First-principles data

* ZrSeS (space group P3m1): RPBE (remark: it relaxed far from the starting structure) atomic volume 32.8 Å³ per atom
* chalcopyrite CdSiAs2 (space group I-42d), on the r2SCAN structure: GLLB-SC calculated electronic band gap 1.29 eV; vs experimental value: band gap = 1.55 eV (chalcopyrite, 298 K, direct)
* Cr₃Si (trichromium silicide) (space group Pm3̄n): r2SCAN+rVV10 elastic tensor component C33 410 GPa, elastic tensor component C44 154 GPa, elastic tensor component C66 154 GPa; vs experimental value: C44 = 128.7 GPa (single crystal, ultrasonic wave speeds)
* AuBe5-type ZrNi₅: revPBE+D3 net magnetic moment μ 0.08 μ_B/atom
* sigma-Ta2Al (space group P42/mnm): PET-OMat (a learned potential that was trained on PBE), at its own relaxed structure and not DFT's atomic volume 17.2 Å³ per atom
* delafossite silver gallium oxide (space group R3̄m): vdW-DF3-opt2 bulk elastic modulus 148 GPa; vs experimental value: bulk modulus = 172 GPa (delafossite, powder, high-pressure X-ray diffraction)
* Ba₂GdInSe₅ (space group Cmc2₁): PBE+D3 unit cell dimension a 4.276 angstrom, lattice constant b 18.707 angstrom, c 13.221 angstrom; vs experimental value: a = 4.269, b = 18.79, c = 13.269 Å (153 K, diffraction, on the paper's own axes)
* Co₂Si (dicobalt silicide) (space group Pnma): vdW-DF2 net magnetic moment μ 0.27 μ_B/atom
* C15 ZrMo₂ (space group Fd3̄m): rVV10 shear modulus of a randomly oriented polycrystal 59.6 GPa, Young's modulus of a randomly oriented polycrystal 162 GPa, Poisson's ratio of a randomly oriented polycrystal 0.356, elastic tensor component C11 256 GPa, elastic tensor component C12 152 GPa, elastic tensor component C13 152 GPa; vs experimental value: shear modulus = 66.1 GPa (longitudinal and transverse sound velocities)
* Na₃WO₄Cl (space group P4/nmm): MS2 calculated electronic band gap 5.01 eV
* wakefieldite (yttrium orthovanadate): SCAN (remark: without LO-TO splitting) highest-frequency Γ mode without LO–TO splitting 923 1/cm; vs experimental value: highest zone-centre phonon = 892 cm⁻¹ (Raman scattering)
* beta-uranium(VI) oxide: BLYP (remark: it relaxed far from the starting structure) atomic volume 17.2 Å³ per atom; vs experimental value: UO3 (Pm-3m): volume = 17.82 Å³/atom (diffraction)
* A15 Cr₃Ir: rVV10 (remark: in its own antiferromagnetic order) net magnetic moment μ 0.00 μ_B/atom
* Co2VGa (space group Fm-3m): PBE net magnetic moment μ 0.50 μ_B/atom; vs experimental value: saturation moment per atom = 0.48 μB
* YFe₃ (space group R3̄m): revPBE μ_spin(Y) 0.36 Bohr magnetons, μ_spin(Fe) 2.39 Bohr magnetons; vs experimental value: ordered moment = 1.77 μB (polycrystal, for Fe, 2 K, mean over Fe sites)
* Bi₁₂TiO₂₀ (space group I23): PBE0 shear modulus of a randomly oriented polycrystal 27.5 GPa, Young's modulus of a randomly oriented polycrystal 70.9 GPa, Poisson's ratio of a randomly oriented polycrystal 0.291, elastic tensor component C11 119 GPa, elastic tensor component C12 25.4 GPa, elastic tensor component C13 25.4 GPa; vs experimental value: C11 = 125 GPa (295 K), C12 = 28 GPa (295 K)
* Sr₂AlNbO₆ (strontium aluminum niobate) (space group Fm3̄m): PBE0 unit cell dimension a 7.770 angstrom; vs experimental value: a = 7.786 Å (experimental cell edge)
* rhombohedral bismuth: HSEsol unit cell dimension a 4.487 angstrom, c 11.841 angstrom; vs experimental value: a = 4.547, c = 11.861 Å (X-ray diffraction)
* rock-salt CaTe (space group Fm-3m): HSE06 bulk elastic modulus 39 GPa; vs experimental value: bulk modulus = 42 GPa (NaCl type, mean cation polyhedral modulus, equals crystal's by symmetry)
* ZnS₂ (zinc disulfide) (space group Pa3̄), on the r2SCAN structure: HSE06 with spin-orbit coupling calculated electronic band gap 2.50 eV; vs experimental value: band gap = 2.7 eV
* TbVO₄ (terbium vanadate) (space group I4₁/amd): SCAN (remark: 4f levels left out) calculated Eg^dir 3.34 eV
* SmCrO3 (space group Pnma): r2SCAN0 (remark: 4f levels left out) calculated electronic band gap 5.97 eV
* cubic double perovskite barium zinc tungstate, on the r2SCAN structure: evGW0 calculated electronic band gap 5.04 eV
* EuIG (europium iron garnet): RPBE net magnetic moment μ 1.15 μ_B/atom; vs experimental value: saturation moment per atom = 0.139 μB (garnet)
* ilmenite-type manganese titanate: r2SCAN formation enthalpy -2.83 eV per atom; vs experimental value: formation enthalpy = -1355.6 kJ/mol (298 K)
* Pt₂Al₃ (space group P3̄m1): optB86b-vdW unit cell dimension a 4.218 angstrom, c 5.222 angstrom; vs experimental value: a = 4.207, c = 5.173 Å (Ni2Al3 type, powder XRD with LaB6 standard)
* CsGdHgSe3 (space group Cmcm): r2SCAN+rVV10 formation enthalpy -1.45 eV per atom
* La4FeSb2S10 (space group Pbcm): PBE μ_spin(Fe) 3.01 Bohr magnetons
* Sn2P2Se6 (space group P21/c): LAK (remark: it relaxed far from the starting structure) atomic volume 29.2 Å³ per atom; vs experimental value: volume = 25.25 Å³/atom (diffraction)
* UB₂ (uranium diboride) (space group P6/mmm): vdW-DF-cx unit cell dimension a 3.072 angstrom, c 4.004 angstrom; vs experimental value: a = 3.131, c = 3.987 Å (AlB2 type)
* inverse spinel copper ferrite (space group Imma): revPBE+D3 (remark: D3 may have made this false) atomic volume 10.5 Å³ per atom
* NbFeSb (niobium iron antimonide) (space group F4̄3m): PBE+D3 formation enthalpy -0.39 eV per atom